First-principles data

1. monoclinic Ti2WO7 (P2_1/m, #11): r²SCAN+rVV10 bulk modulus 107 GPa
2. V2CrBC2 (Cmcm): DFT-PBE bulk modulus 297 GPa
3. orthorhombic RbBeP (Pmn2_1, #31): r²SCAN+rVV10 bulk modulus 30 GPa
4. cubic ReO (Pm-3m, #221): DFT-PBE bulk modulus 313 GPa
5. monoclinic HoHfTa3C5 (Cm, #8): DFT-PBE bulk modulus 261 GPa
6. monoclinic BiOsSe (P2_1/c, #14): DFT-r2SCAN bulk modulus 131 GPa
7. tetragonal GdPa4N5 (P4/nmm, #129): DFT-r2SCAN bulk modulus 216 GPa
8. EuNi2Ir3 (P6/mmm): DFT-r2SCAN bulk modulus 209 GPa
9. orthorhombic LaYOs4B4 (F222, #22): DFT-r2SCAN bulk modulus 204 GPa
10. tetragonal EuNiSi (I4_1md, #109): DFT-r2SCAN bulk modulus 84 GPa
11. rhombohedral KNbO3: DFT-r2SCAN bulk modulus 125 GPa; vs lab value: KNbO3 (Amm2): bulk modulus = 142 GPa (high-pressure X-ray diffraction)
12. Al2SiO5 (C2/c): DFT-PBE bulk modulus 227 GPa; vs lab value: Al2SiO5 (sillimanite, Pnma): bulk modulus = 169 GPa
13. perovskite YGaO3 (Pnma), no spin: DFT-r2SCAN bulk modulus 201 GPa
14. Ag3BiS3 (R3c): DFT-r2SCAN bulk modulus 32 GPa
15. hexagonal Ta4Al3 (P6/mmm, #191): DFT-r2SCAN bulk modulus 183 GPa
16. Ba3Sn2O6(OH)2 (P1): r²SCAN+rVV10 bulk modulus 94 GPa
17. hexagonal BaZnSi (P6_3/mmc, #194): r²SCAN+rVV10 bulk modulus 50 GPa
18. γ-FeO(OH) (Cmc21): r²SCAN+U bulk modulus 93 GPa; vs lab value: FeO(OH) (phase not stated): bulk modulus = 111 GPa
19. monoclinic RbLiTeO4 (P2_1/m, #11): r²SCAN+rVV10 bulk modulus 58 GPa
20. tetragonal LiLuC (P4/nmm, #129): DFT-r2SCAN bulk modulus 93 GPa
21. tetragonal Na4SnS4 (P-42_1c, #114): DFT-PBE bulk modulus 21 GPa
22. triclinic SrSi7P10 (P1, #1): DFT-r2SCAN bulk modulus 59 GPa
23. tetragonal K2MgH4 (I4/mmm, #139): DFT-r2SCAN bulk modulus 24 GPa
24. cubic Cs2MgFe(CN)6 (Fm-3m, #225), without spin polarization: r²SCAN+rVV10 bulk modulus 58 GPa
25. tetragonal GdCoGe3 (I4mm, #107): DFT-r2SCAN bulk modulus 108 GPa
26. orthorhombic Ti4Cu2Al3B10 (Cmmm, #65), without spin polarization: DFT-r2SCAN bulk modulus 207 GPa
27. rhombohedral NaPt2RhO6 (R3, #146): DFT-r2SCAN bulk modulus 63 GPa
28. orthorhombic Ba(OH)2 (Pnma, #62): DFT-r2SCAN bulk modulus 33 GPa
29. tetragonal LaIrAsO (P4/nmm, #129): DFT-r2SCAN bulk modulus 112 GPa
30. LaZnPb (P63/mmc): DFT-r2SCAN bulk modulus 59 GPa
31. tetragonal Ra7SrO8 (P4/mmm, #123): r²SCAN+rVV10 bulk modulus 70 GPa
32. IrP2 (P21/c): r²SCAN+rVV10 bulk modulus 213 GPa